hexagonal molybdenum germanide Mo5Ge3 [P6_3/mcm, no. 193]
functional: B3LYP
unit-cell edge length a: 7.505 Å
cell length c: 5.141 Å

orthorhombic sodium nitrite (NaNO2) [Imm2, no. 44]
functional: PBE+D3
unit-cell edge length a: 3.537 Å
lattice parameter b: 5.437 Å
cell length c: 5.546 Å
observed: a = 3.502, b = 5.379, c = 5.521 Å (30 K, diffraction, on the paper's own axes)

β-silver molybdate
functional: PBE+U
unit-cell edge length a: 9.439 Å
observed: a = 9.28 Å (H1_1 (spinel type), diffraction)

tetragonal Tl2TeBr6 [P4/mnc, no. 128]
functional: vdW-DF-cx
unit-cell edge length a: 7.252 Å
cell length c: 11.010 Å
observed: a = 7.468 Å (X-ray powder diffraction)

cubic Ru3Sn7 intermetallic [Im-3m, no. 229]
functional: r²SCANh
unit-cell edge length a: 9.357 Å
observed: a = 9.351 Å (Ir3Sn7 type (D8f))

tetragonal CsAuCl3 perovskite [I4/mmm, no. 139]
functional: HSE06+D3
unit-cell edge length a: 7.395 Å
cell length c: 10.830 Å
observed: a = 7.49, c = 10.87 Å (tetragonal perovskite superlattice)

trigonal palladium thiophosphate (Pd3P2S8) [P-3m1, no. 164]
functional: SCAN
unit-cell edge length a: 7.008 Å
cell length c: 7.298 Å
observed: a = 6.836, c = 7.239 Å (trigonal, single crystal)

hexagonal zinc molybdenum oxide Zn2Mo3O8 [P6_3mc, no. 186]
functional: HSEsol
unit-cell edge length a: 5.701 Å
cell length c: 9.863 Å
observed: a = 5.784, c = 9.9 Å (single crystal, single-crystal X-ray diffraction)

1T-TiTe2 [P-3m1]
functional: optB86b-vdW
unit-cell edge length a: 3.748 Å
cell length c: 6.529 Å
observed: a = 3.76 Å (hexagonal)

LiF [Fm-3m]
functional: rev-vdW-DF2
unit-cell edge length a: 4.033 Å
observed: a = 4.026 Å

orthorhombic tantalum nickel sulfide (Ta2NiS5) [Cmcm, no. 63]
functional: r2SCAN
unit-cell edge length a: 3.433 Å
lattice parameter b: 12.746 Å
cell length c: 15.169 Å
observed: a = 3.415, b = 12.146, c = 15.097 Å (orthorhombic, earlier experimental structure determination, on the paper's own axes)

CsGdCdSe3 [Cmcm]
functional: LAK
unit-cell edge length a: 4.376 Å
lattice parameter b: 16.139 Å
cell length c: 11.406 Å
observed: a = 4.278, b = 15.832, c = 11.155 Å (153 K, diffraction, on the paper's own axes)